compound  space group  system  method  mean atomic volume [Å^3/atom]  experimental value
B1 TaC  -  +4.5% axial strain in the [110] direction  HSEsol  11.1  unstrained TaC (Fm-3m): volume 11.04 Å³/atom (diffraction)
half-Heusler TiIrSb  F-43m  -  r²SCAN  19.3  -